Calculations on Ba$_{3}$O [Cmme] with DFT (r2SCAN) yield an enthalpy of formation of -1.3 eV per atom.
Calculations on Rb$_{2}$CoF$_{4}$ [I4/mmm] (FM) with AM05 (remark: doubtful: it includes the strain energy of another functional's geometry) yield an enthalpy of formation of -2.5 eV per atom.
Calculations on Mg$_{2}$Pb$_{3}$GeSn$_{2}$Se$_{8}$ [C2/m] with DFT (PBEsol) yield an enthalpy of formation of -0.6 eV per atom.
With TM, we obtain for SnSi$_{4}$CGe$_{4}$ [I-4m2] (remark: doubtful: it includes the strain energy of another functional's geometry) an enthalpy of formation of 0.3 eV per atom.
With r2SCAN+D3(BJ), we obtain for Bi2TeSeS [C2/m, #12] (remark: doubtful: it includes the strain energy of another functional's geometry) an enthalpy of formation of -0.4 eV per atom.
Calculations on TaPt$_{5}$ [P-62m] with DFT (r2SCAN) yield an enthalpy of formation of -0.5 eV per atom.
With DFT (r2SCAN), we obtain for GaBiO$_{4}$ [Cmmm] an enthalpy of formation of -1.4 eV per atom.
Calculations on LaOsSbO$_{6}$ [P312] with vdW-DF-cx yield an enthalpy of formation of -2.0 eV per atom.
With rMS-RPBEl, we obtain for PdHBr$_{6}$ [C2/m] (remark: doubtful: it includes the strain energy of another functional's geometry) an enthalpy of formation of 0.0 eV per atom.
With BEEF-vdW, we obtain for Cu$_{5}$Zn$_{4}$Al [P4/mmm] (remark: doubtful: it includes the strain energy of another functional's geometry) an enthalpy of formation of -0.1 eV per atom.
Calculations on Sr$_{2}$S$_{3}$ [P-1] with PET-MAD-S 1.6 (machine-learned potential) yield an enthalpy of formation of -1.9 eV per atom.
Calculations on MnZr$_{3}$O$_{8}$ [R-3m] with r2SCAN+rVV10 (remark: doubtful: it includes the strain energy of another functional's geometry) yield an enthalpy of formation of -3.3 eV per atom.
Calculations on rock salt HgSe [Fm-3m] with DFT (PBEsol) yield an enthalpy of formation of -0.1 eV per atom. In experiments on HgSe (α, F-43m), the formation enthalpy is -57.011 kJ/mol, or -0.29544 eV/atom (298 K).
With vdW-DF-cx, we obtain for CoGeO$_{3}$ [Cmcm] (remark: not the ground state; doubtful: it includes the strain energy of another functional's geometry) an enthalpy of formation of -1.2 eV per atom.
Calculations on Zr$_{3}$Ga$_{2}$ [P4/mbm] with r2SCAN+SOC yield an enthalpy of formation of -0.6 eV per atom.
Calculations on Y$_{2}$ZnN [Cmcm] with BEEF-vdW (remark: doubtful: it includes the strain energy of another functional's geometry) yield an enthalpy of formation of -1.0 eV per atom.
Calculations on TiS2 [P42/mnm] with RPA@r2SCAN yield an enthalpy of formation of -1.4 eV per atom. When TiS2 (P-3m1) is measured, the formation enthalpy is -426.9 kJ/mol, or -1.475 eV/atom (powder, combustion calorimetry).
Calculations on GeSeTe [P1] with r2SCAN+rVV10 (remark: doubtful: it includes the strain energy of another functional's geometry) yield an enthalpy of formation of -0.1 eV per atom.
With hybrid DFT (HSE06), we obtain for PdAg2Sn4 [C2/m] an enthalpy of formation of -0.1 eV per atom.
Calculations on Ca$_{4}$TaNbO$_{9}$ [P3c1] with MACE-MPA-0 (machine-learned potential) yield an enthalpy of formation of -3.2 eV per atom.
With SevenNet-l3i5 (machine-learned potential), we obtain for GeSc$_{2}$Te$_{4}$ [R-3m] (remark: doubtful: it includes the strain energy of another functional's geometry) an enthalpy of formation of -0.3 eV per atom.
Calculations on Zr3IrCoNiAl3 [P-62c] with DFT (r2SCAN) yield an enthalpy of formation of -0.8 eV per atom.
Calculations on In$_{3}$P$_{2}$As [P-4m2] (P-4m2 atomic arrangement with 44% mixed pairs) with SCAN+rVV10 (remark: doubtful: it includes the strain energy of another functional's geometry) yield an enthalpy of formation of -0.3 eV per atom.
Calculations on Mg$_{3}$Pt$_{2}$In$_{2}$ [R-3m] with DFT (PBEsol) yield an enthalpy of formation of -0.6 eV per atom.
Calculations on La3Al15Zr5O37 [Cc] with hybrid DFT (HSE06) yield an enthalpy of formation of -3.2 eV per atom.
Calculations on Sb$_{2}$O$_{5}$ [Cmmm] with WC (remark: doubtful: it includes the strain energy of another functional's geometry) yield an enthalpy of formation of -1.2 eV per atom. In the lab, Sb2O5 (C2/c) shows a formation enthalpy of -971.9 kJ/mol (298 K, Barin thermochemical tables).
With DFT (LDA), we obtain for TiNb2WSe8 [Pmm2] (remark: doubtful: it includes the strain energy of another functional's geometry) an enthalpy of formation of -0.8 eV per atom.
With SevenNet-l3i5 (machine-learned potential), we obtain for Mg$_{2}$MoN$_{3}$ [C2/c] an enthalpy of formation of -0.8 eV per atom.
With SevenNet-0 (machine-learned potential), we obtain for VHfTaS$_{6}$ [R-3] (R-3 atomic arrangement with 0% mixed pairs) (remark: doubtful: it includes the strain energy of another functional's geometry) an enthalpy of formation of -1.1 eV per atom.
Calculations on ZrPd$_{2}$In [P4/mmm] with DFT (r2SCAN) yield an enthalpy of formation of -0.7 eV per atom.
Calculations on ordered Sn$_{0.375}$Ge$_{0.3125}$Si$_{0.3125}$ [P3m1] with hybrid DFT (HSE06) (remark: doubtful: it includes the strain energy of another functional's geometry) yield an enthalpy of formation of 0.1 eV per atom.
With DFT (PBEsol), we obtain for CuBeSe$_{2}$ [I-42d] an enthalpy of formation of -0.4 eV per atom.